Computed values

[LDA] elemental selenium (#55): cell volume per atom = 21.4 A^3/atom [measured: Se (P21/c): volume = 30.28 Å³/atom (diffraction)]
[LDA] MgGaAlSe4 (I-4): mh* (harmonic average over directions) = 0.393 m0
[r²SCAN] CuPt-ordered GaAlAs2: cell volume per atom = 22.8 A^3/atom
[PET-MAD-S 1.6 (machine-learned potential)] In5GaAl2As6Sb2 (Pm): Voigt–Reuss–Hill shear modulus = 27.65 GPa, Young's modulus (Voigt–Reuss–Hill average) = 71.20 GPa, isotropic Poisson ratio (VRH) = 0.287, empirically predicted hardness HV = 4.176 GPa, polycrystalline P-wave velocity = 4.220 km s⁻¹, isotropic aggregate VS = 2.305 km s⁻¹
[PET-OMAD-S (machine-learned potential)] ScInAl2N4 (#10): compression modulus = 219 GPa
[PBE] TaSi7C8 (#160), under uniaxial strain of +2.4% in the [0001] direction, other dimensions fixed: energy relative to the unstrained structure = 9.284 meV atom⁻¹, σ (uniaxial, tension positive) = 11.17 GPa
[SCAN] BiSb (R3m), +4.5% uniaxial strain along [0001]: min. optical phonon freq. at Γ (imag. as negative) = 84.10 cm^-1
[PBE] Zn2STe (#160): Voigt–Reuss–Hill shear modulus = 25.82 GPa, Young's modulus (Voigt–Reuss–Hill average) = 66.55 GPa, second-order elastic constant C11 = 90.85 GPa, second-order elastic constant C12 = 33.28 GPa, second-order elastic constant C13 = 29.96 GPa
[PET-OMat-S (machine-learned potential)] NaLiS2 (#156), biaxial ε∥ = +0.5%, (0001) plane: energy relative to the unstrained structure = 0.241 meV atom⁻¹, average in-plane stress (tensile positive) = 0.379 GPa
[PBEsol] GeSi2O6 (C222), -0.5% biaxial strain in the (001) plane (remark: doubtful): mh* (harmonic average over directions) = 2.872 m0
[PBEsol] yttrium orthotantalate (#115): mh* (harmonic average over directions) = 1.276 m0
[PBEsol] AlIn5As6 (#8), -3% strain applied along the [010] axis: energy relative to the unstrained structure = 6.188 meV atom⁻¹, σ (uniaxial, tension positive) = -2.401 GPa
[HSE06@PBE] Li2Sr6SbAsO12 (#148), biaxial ε∥ = +1.6%, (11-20) plane: calculated direct band gap = 5.023 eV
[LDA] c-elemental silicon, at 1.5 GPa: compression modulus = 103 GPa [measured: Si (Fd-3m) at ambient pressure: bulk modulus = 99 GPa (experimental reference value)]
[rev-vdW-DF2] HfReS2Se2 (#187), (0001) biaxial strain, ε∥ = +3.6%, ε⊥ = 0: average nearest-neighbor distance = 2.576 Å, shortest Se nearest-neighbour distance = 2.673 Å, longest Se–neighbour distance in the first coordination sphere = 2.673 Å
[PBEsol] Co2NiCu2 (#160), biaxial ε∥ = -1%, (0001) plane: cell volume per atom = 10.6 A^3/atom
[SCAN] Ge2As2STe4 (#8), at the lattice parameters of Ge2Sb2STe4: calculated VBM–CBM gap = 0.27 eV
[PBE] CoNi4Cu5 (P-6m2), at 5 GPa: density of electronic states g(E) within roughly 0.2 eV on either side of the Fermi level = 0.869 states/eV per atom, spin polarisation of the electronic states near the Fermi level = -24.16 %, highest spin magnetic moment among all atomic sites = 1.601 μ_B
[rev-vdW-DF2] 3R-molybdenum(IV) selenide, biaxial ε∥ = +1.5%, (0001) plane: cell volume per atom = 21.5 A^3/atom
[PBE] cobalt metal (#225), biaxial ε∥ = -1.2%, (001) plane: crystal density = 9.002 g/cm^3, average nearest-neighbor distance = 2.465 Å, shortest Co nearest-neighbour distance = 2.465 Å, longest Co–neighbour distance in the first coordination sphere = 2.498 Å, strain perpendicular to the (001) plane = 1.418 % [measured: unstrained Co (fcc, Fm-3m): density = 8.8 g/cm³ (298 K)]
[PBEsol] ScTaGa2 (Pmn21): cell volume per atom = 17.4 A^3/atom
[TPSS] Hf2ZrNbO8 (#38) (remark: doubtful): density of electronic states g(E) within roughly 0.4 eV on either side of the Fermi level = 0.304 states/eV per atom
[PBE+D3(BJ)] Ga4N3Cl3, sheet, +2% uniaxial strain along a shortest lattice vector (remark: doubtful): EA = 4.29 eV
[PBE] CuAlTe2 (P3m1), -2% biaxial strain in the (0001) plane (remark: without LO-TO splitting): highest Γ-point phonon frequency = 361 cm^-1
[PBE+D3(BJ)] ZrSSe (#156) (remark: without LO-TO splitting): highest Γ-point phonon frequency = 309 cm^-1
[MACE-MPA-0 (machine-learned potential)] SnCdO2 (#8), Cm configuration, 100% heteroatomic pairs: cell volume per atom = 19.1 A^3/atom
[PBE+D3(BJ)] SnPtS4 (#156), biaxial ε∥ = +1.6%, (0001) plane: calculated direct band gap = 1.353 eV
[AM05] AuCu9Sn2 (#156) (remark: doubtful): density of electronic states g(E) within roughly 0.4 eV on either side of the Fermi level = 0.322 states/eV per atom
[PBEsol] YNbN2Br2, 2D sheet: E_f = -1.50 eV per atom
[WC] cubic LaAlO3 (Pm-3m), +3.38% shear strain between [001] and [110]: me* = 0.52 m0
[PBEsol] ScCu2GaO4 (#164): me* = 0.47 m0
[r²SCAN+D3(BJ)] BiAsSeTe2 (#160): me* = 0.13 m0